Calculated properties

## RbCu2VS4 [Ama2], r2SCAN-optimized structure
CAM-B3LYP results
calculated energy gap: 4.95 eV
expt.: band gap 1.45 eV (optical measurement)